Computed values

CuCoNi2Al4 (Pmmm), -1% uniaxial strain along [010] by PET-OMat-S (machine-learned potential) → volume 12.2 Å³ per atom
TiTa2NbO8 (Immm), +2% uniaxial strain along [100] by GGA-PBEsol → volume 11.5 Å³ per atom
InAlSb2 (P3m1) by DFT-LDA → volume 30.9 Å³ per atom
ZrS3 (P21/m) by PBE+D3(BJ) → volume 20.2 Å³ per atom
Pb6SnSe7 (I4/mmm) by GFN1-xTB (tight binding) → volume 25.4 Å³ per atom
MgZnGe2O6 (R3), -1.6% uniaxial strain along [11-20] by SevenNet-l3i5 (machine-learned potential) → volume 10.2 Å³ per atom
Ba4HfZrTi2O12 (I4/mmm), +0.5% biaxial strain in the (001) plane by PET-OMat-S (machine-learned potential) → volume 14.2 Å³ per atom
Sn3GeO8 (P2) by GGA-PBEsol → volume 11.3 Å³ per atom
TiTa8AlC6 (P-6m2) by GGA-PBEsol → volume 12.8 Å³ per atom
SrAl4 (I4/mmm) by SevenNet-0 (machine-learned potential) → volume 22.3 Å³ per atom
SrRuO3 (Imma), -3% biaxial strain in the (001) plane by GGA-PBEsol → volume 11.5 Å³ per atom; vs measured: unstrained SrRuO3 (Pnma): volume 12.08 Å³/atom (diffraction)
Zn2SnSiO6 (R3) by GGA-PBEsol → volume 10.2 Å³ per atom
Ti4NbN5 (R-3m), +1.5% uniaxial strain along [0001] by DFT-LDA → volume 9.4 Å³ per atom
BaSrSn2Se6 (Imm2) by AM05 → volume 29.4 Å³ per atom
GaAl2N3 (Immm) by CHGNet 0.3.0+D3(BJ) (machine-learned potential) → volume 8.7 Å³ per atom
cobalt pentlandite (Co9S8), +2.25% biaxial strain in the (001) plane by GGA-PBE → volume 14.2 Å³ per atom; vs measured: unstrained Co9S8 (Fm-3m): volume 14.39 Å³/atom (diffraction)
La4HfTi3O14 (R-3m), -2.4% biaxial strain in the (0001) plane by PET-MAD-S 1.6+D3(BJ) (machine-learned potential) → volume 12.7 Å³ per atom
NbMoSe3Te (P3m1) by rVV10 → volume 23.5 Å³ per atom
Ta2WMoP4 (Pmm2), -1% uniaxial strain along [100] by GGA-PBEsol → volume 14.8 Å³ per atom
CaLaTi2O6 (Fm-3m), at 3 GPa by GGA-PBE → volume 11.9 Å³ per atom
Nb5MoN6 (Amm2), -2% uniaxial strain along [010] by GGA-PBE → volume 10.5 Å³ per atom
GaIn3Sb4 (Amm2), +3.6% uniaxial strain along [010] by GGA-PBEsol → volume 33.6 Å³ per atom
ZrSi4Ge5 (R3m) by DFT-LDA → volume 22.5 Å³ per atom
K2SnBr6 (Fm-3m), at 2 GPa by MACE-MPA-0 (machine-learned potential) → volume 31.2 Å³ per atom
W2MoReS8 (P3m1) by GFN1-xTB (tight binding) (remark: doubtful: it relaxed to a cell whose proportions differ from the given one's by over 8%) → volume 17.3 Å³ per atom
CoSi (Pmmn) by GGA-PBEsol → volume 10.9 Å³ per atom
PrAlSn (I41md) by GGA-PBE → volume 26.5 Å³ per atom
GeSn3O4 (Cm) by r2SCAN+rVV10 → volume 16.8 Å³ per atom
Y4Cr3B6 (R-3m) by GGA-PBE → volume 13.9 Å³ per atom
Li2TaNbO6 (C2/c) by MACE-MPA-0 (machine-learned potential) → volume 12.6 Å³ per atom
TaNbN2 (Imm2), +1.6% biaxial strain in the (001) plane by GGA-PBEsol → volume 10.9 Å³ per atom
CoAgCu6 (P4/mmm), -2% biaxial strain in the (001) plane by GGA-PBE → volume 12.4 Å³ per atom